Compound	Symmetry	System	Functional	Remark	Result	lab value
As1 B4 Ga1 P4	R3m	-	SevenNet-0 (machine-learned potential)	-	G_VRH 48.88 GPa; Young's modulus (Voigt–Reuss–Hill average) 129.6 GPa; elastic constant C11 191.6 GPa; elastic constant C12 87.68 GPa; elastic constant C13 85.51 GPa; elastic constant C33 219.4 GPa	-
In3 P2 Sb1	Imm2	-	PBE+D3(BJ)	-	G_VRH 26.36 GPa; Young's modulus (Voigt–Reuss–Hill average) 68.26 GPa; Poisson's ratio from the Hill-averaged bulk and shear moduli 0.295; Vickers hardness predicted by an empirical model 3.980 GPa; isotropic aggregate V_P 4.214 km/s; polycrystalline shear wave velocity 2.273 km/s	-
Ta5CrC6	Cmmm	-	MACE-MPA-0 (machine-learned potential)	-	G_VRH 195.7 GPa; Young's modulus (Voigt–Reuss–Hill average) 495.2 GPa	-
Ga2 N3 Y1	P3m1	-	PET-OMat-S (machine-learned potential)	doubtful: the cell is unstable against strain in DFT	G_VRH 43.14 GPa; Young's modulus (Voigt–Reuss–Hill average) 116.3 GPa; elastic constant C11 220.5 GPa; elastic constant C12 75.72 GPa; elastic constant C13 69.80 GPa; elastic constant C33 287.8 GPa	-
Ag1 Ba1 In2 Rh1	I4mm	-	SevenNet-0 (machine-learned potential)	doubtful: it relaxed to a cell whose proportions differ from the given one's by over 8%	G_VRH 13.38 GPa; Young's modulus (Voigt–Reuss–Hill average) 37.00 GPa; elastic constant C11 82.46 GPa; elastic constant C12 31.21 GPa; elastic constant C13 46.66 GPa; elastic constant C33 59.72 GPa	-
ordered In0.5GaAl0.5O3	Cm	-	MACE-MPA-0+D3(BJ) (machine-learned potential)	-	G_VRH 52.27 GPa; Young's modulus (Voigt–Reuss–Hill average) 139.5 GPa; Poisson's ratio from the Hill-averaged bulk and shear moduli 0.334; isotropic aggregate V_P 6.136 km/s; polycrystalline shear wave velocity 3.063 km/s; θ_D from elastic constants 456.7 K	-
Ca1 O6 Pb1 Zr2	Cmmm	-	MACE-MPA-0 (machine-learned potential)	-	G_VRH 75.66 GPa; Young's modulus (Voigt–Reuss–Hill average) 194.4 GPa; Poisson's ratio from the Hill-averaged bulk and shear moduli 0.284; isotropic aggregate V_P 6.386 km/s; polycrystalline shear wave velocity 3.505 km/s; θ_D from elastic constants 480.7 K	-
SnSi5C4Ge2	R3	-	MACE-MPA-0 (machine-learned potential)	-	G_VRH 49.53 GPa; Young's modulus (Voigt–Reuss–Hill average) 131.3 GPa; elastic constant C11 196.1 GPa; elastic constant C12 91.70 GPa; elastic constant C13 88.02 GPa; elastic constant C33 202.3 GPa	-
rock-salt LaN	Fm-3m	-	SevenNet-l3i5 (machine-learned potential)	-	G_VRH 46.06 GPa; Young's modulus (Voigt–Reuss–Hill average) 123.3 GPa; elastic constant C11 162.4 GPa; elastic constant C12 109.1 GPa; elastic constant C44 66.43 GPa; Poisson's ratio from the Hill-averaged bulk and shear moduli 0.338	-
ordered Mg0.25Cd0.75S0.75Se0.25	Pm	-	PET-MAD-S 1.6 (machine-learned potential)	-	G_VRH 16.85 GPa; Young's modulus (Voigt–Reuss–Hill average) 46.00 GPa	-
ordered Zr2Al0.5In0.5	P-6m2	-	PET-OMAD-S (machine-learned potential)	-	G_VRH 45.93 GPa; Young's modulus (Voigt–Reuss–Hill average) 119.4 GPa; elastic constant C11 166.5 GPa; elastic constant C12 92.91 GPa; elastic constant C13 47.02 GPa; elastic constant C33 190.6 GPa	-
Lu5Sn3	P63/mcm	-	PET-OMat-S (machine-learned potential)	-	G_VRH 48.10 GPa; Young's modulus (Voigt–Reuss–Hill average) 117.5 GPa; elastic constant C11 146.2 GPa; elastic constant C12 45.72 GPa; elastic constant C13 33.84 GPa; elastic constant C33 120.0 GPa	-
Al1 F1 S2 Sr1	P4/mmm	-	PET-MAD-S 1.6 (machine-learned potential)	-	G_VRH 62.72 GPa; Young's modulus (Voigt–Reuss–Hill average) 152.2 GPa; elastic constant C11 166.2 GPa; elastic constant C12 66.76 GPa; elastic constant C13 38.66 GPa; elastic constant C33 176.7 GPa	-
NaAg3Li4S4	P-43m	-	MACE-MPA-0 (machine-learned potential)	-	G_VRH 15.60 GPa; Young's modulus (Voigt–Reuss–Hill average) 41.88 GPa; elastic constant C11 68.33 GPa; elastic constant C12 32.35 GPa; elastic constant C44 14.18 GPa; Poisson's ratio from the Hill-averaged bulk and shear moduli 0.343	-
ordered Ge1.5Si1.5N4	R-3m	-	PET-OMat-S (machine-learned potential)	-	G_VRH 210.0 GPa; Young's modulus (Voigt–Reuss–Hill average) 494.9 GPa; elastic constant C11 573.7 GPa; elastic constant C12 128.5 GPa; elastic constant C13 71.40 GPa; elastic constant C33 620.1 GPa	-
Zn3CS	Pmmm	-	MACE-MPA-0 (machine-learned potential)	doubtful: it relaxed to a cell whose proportions differ from the given one's by over 8%	G_VRH 22.73 GPa; Young's modulus (Voigt–Reuss–Hill average) 59.73 GPa	-
ordered Cd0.5Zn0.5BrI	Pmm2	-	PBE+D3(BJ)	-	G_VRH 6.91 GPa; Young's modulus (Voigt–Reuss–Hill average) 17.98 GPa; Poisson's ratio from the Hill-averaged bulk and shear moduli 0.302	-
zinc-blende HgTe	-	-	DFT-PBE	-	G_VRH 12.42 GPa; Young's modulus (Voigt–Reuss–Hill average) 33.27 GPa; elastic constant C11 43.65 GPa; elastic constant C12 29.78 GPa; elastic constant C44 18.36 GPa; Poisson's ratio from the Hill-averaged bulk and shear moduli 0.339	shear modulus = 14.7 GPa, Young's modulus = 39.4 GPa (290 K, Hill average from single-crystal stiffnesses), C11 = 53.6 GPa (zinc blende, 300 K), C12 = 36.6 GPa (zinc blende, 300 K), C44 = 21.1 GPa (zinc blende, 300 K), Poisson's ratio = 0.35 (290 K, Hill average from single-crystal stiffnesses)
As1 Bi1 Ga1 In1	Pmm2	at the lattice parameters of InGaAsSb	PET-OMAD-S (machine-learned potential)	-	G_VRH 18.36 GPa; Young's modulus (Voigt–Reuss–Hill average) 49.73 GPa; Poisson's ratio from the Hill-averaged bulk and shear moduli 0.354; isotropic aggregate V_P 3.446 km/s; polycrystalline shear wave velocity 1.636 km/s; θ_D from elastic constants 179.7 K	-
Co2 Fe3 Pd5	C2/m	-	EAM (force field)	-	G_VRH 57.94 GPa; Young's modulus (Voigt–Reuss–Hill average) 157.3 GPa; Poisson's ratio from the Hill-averaged bulk and shear moduli 0.357; isotropic aggregate V_P 5.050 km/s; polycrystalline shear wave velocity 2.379 km/s; θ_D from elastic constants 336.8 K	-
Cd2 F6 Zn1	P-3m1	-	DFT-PBEsol	-	G_VRH 22.60 GPa; Young's modulus (Voigt–Reuss–Hill average) 63.53 GPa; elastic constant C11 133.4 GPa; elastic constant C12 94.33 GPa; elastic constant C13 102.7 GPa	-
Ta2Nb2VC5	Imm2	-	PET-OMat-S (machine-learned potential)	-	G_VRH 173.0 GPa; Young's modulus (Voigt–Reuss–Hill average) 433.1 GPa	-
O4 Te1 Zn1	F-43m	-	DFT-PBEsol	-	G_VRH 7.13 GPa; Young's modulus (Voigt–Reuss–Hill average) 20.62 GPa; elastic constant C11 68.65 GPa; elastic constant C12 62.00 GPa; elastic constant C44 11.80 GPa; Poisson's ratio from the Hill-averaged bulk and shear moduli 0.447	-
CdHg4S5	I-4m2	-	MACE-MPA-0 (machine-learned potential)	-	G_VRH 14.98 GPa; Young's modulus (Voigt–Reuss–Hill average) 40.77 GPa; elastic constant C11 75.75 GPa; elastic constant C12 27.55 GPa; elastic constant C13 43.92 GPa; elastic constant C33 58.19 GPa	-
Cd1 Li2 S4 Si1	I-4	-	MACE-MPA-0 (machine-learned potential)	-	G_VRH 18.38 GPa; Young's modulus (Voigt–Reuss–Hill average) 47.66 GPa; elastic constant C11 59.71 GPa; elastic constant C12 25.79 GPa; elastic constant C13 32.51 GPa; elastic constant C33 50.80 GPa	-
Ag2 Cu1 Mo2	I4mm	-	EAM (force field)	doubtful: it relaxed to a cell whose proportions differ from the given one's by over 8%	G_VRH 36.57 GPa; Young's modulus (Voigt–Reuss–Hill average) 99.76 GPa; elastic constant C11 192.1 GPa; elastic constant C12 72.87 GPa; elastic constant C13 107.7 GPa; elastic constant C33 140.9 GPa	-
Ag3 Cu2 In1	P-6m2	-	PET-OMat-S (machine-learned potential)	-	G_VRH 27.38 GPa; Young's modulus (Voigt–Reuss–Hill average) 74.21 GPa; elastic constant C11 114.0 GPa; elastic constant C12 72.77 GPa; elastic constant C13 64.49 GPa; elastic constant C33 140.2 GPa	-
C6 Hf1 Si5	Pm	-	GFN1-xTB (tight binding)	-	G_VRH 91.97 GPa; Young's modulus (Voigt–Reuss–Hill average) 235.9 GPa	-
ordered HgS0.2Se0.4Te0.4	R3m	-	PET-OMAD-S (machine-learned potential)	-	G_VRH 12.33 GPa; Young's modulus (Voigt–Reuss–Hill average) 33.91 GPa; elastic constant C11 65.53 GPa; elastic constant C12 35.59 GPa; elastic constant C13 32.32 GPa; elastic constant C33 76.48 GPa	-
Hg3 S2 Se1	Imm2	at the lattice parameters of Cd3S2Se	PET-OMat-S (machine-learned potential)	-	G_VRH 15.83 GPa; Young's modulus (Voigt–Reuss–Hill average) 43.23 GPa; Poisson's ratio from the Hill-averaged bulk and shear moduli 0.365; isotropic aggregate V_P 3.147 km/s; polycrystalline shear wave velocity 1.449 km/s; θ_D from elastic constants 161.3 K	-
In4 O8 Si1	C2/m	-	MACE-MPA-0 (machine-learned potential)	-	G_VRH 39.58 GPa; Young's modulus (Voigt–Reuss–Hill average) 104.5 GPa; Poisson's ratio from the Hill-averaged bulk and shear moduli 0.320; isotropic aggregate V_P 5.093 km/s; polycrystalline shear wave velocity 2.621 km/s; θ_D from elastic constants 365.7 K	-
MgZnGe2O6	R3	-	SevenNet-l3i5 (machine-learned potential)	-	G_VRH 70.60 GPa; Young's modulus (Voigt–Reuss–Hill average) 184.8 GPa; elastic constant C11 316.5 GPa; elastic constant C12 133.7 GPa; elastic constant C13 78.72 GPa; elastic constant C33 254.9 GPa	-